Computed values

* PdSe4S2I2 (100) (P-1, triclinic): r²SCAN+rVV10 surface energy 0.19 J/m²
* Co2HfGa (Fm-3m, cubic): r2SCAN bulk modulus 164 GPa
* Li6Sn2O7 (P-1, triclinic): DD-r²SCANH with spin-orbit coupling theoretical band gap 6.26 eV
* GaS (R-3m, rhombohedral): HSE06 theoretical least direct gap 2.58 eV [experiment: GaS (3-layer polytype, R-3m): band gap = 2.55 eV (film, room-temperature photoluminescence)]
* Cu2ZnSnTe2Se2 (C2, monoclinic): HSEsol theoretical band gap 0.66 eV
* stannite Cu2CdSiTe4: r²SCAN+rVV10 volume 27.6 Å³ per atom
* RbLiHgS2 (I-4m2, tetragonal): r2SCAN net moment 0.00 μB per atom
* MgMnF5 (P-1, triclinic): r²SCAN+U largest atomic moment 3.27 μB, magnetisation 0.00 T, lead of parallel spins over the best other order -11 meV per magnetic atom
* KLiF2 (P4/nmm, tetragonal): HSE06 theoretical band gap 8.90 eV
* TbTiSi (P4/nmm, tetragonal): r2SCAN energy of formation -0.73 eV per atom
* RuSe2 (Pa-3): r2SCAN shear modulus 103 GPa, Young's modulus 252 GPa
* Sc2AsO2 (I4/mmm): r2SCAN energy of formation -2.80 eV per atom
* zinc-blende ZnSe: r²SCAN+rVV10 volume 22.4 Å³ per atom [experiment: volume = 22.55 Å³/atom (diffraction)]
* Ba3In2O6 (I4/mmm, tetragonal): HSE06 theoretical band gap 2.14 eV [experiment: band gap = 2.8 eV (tetragonal, powder)]
* Ba9Y2Si6O24 (R-3, rhombohedral): r²SCAN+rVV10 net moment 0.00 μB per atom
* HfMnGe (P-62m, hexagonal): r2SCAN shear modulus 83 GPa, Young's modulus 203 GPa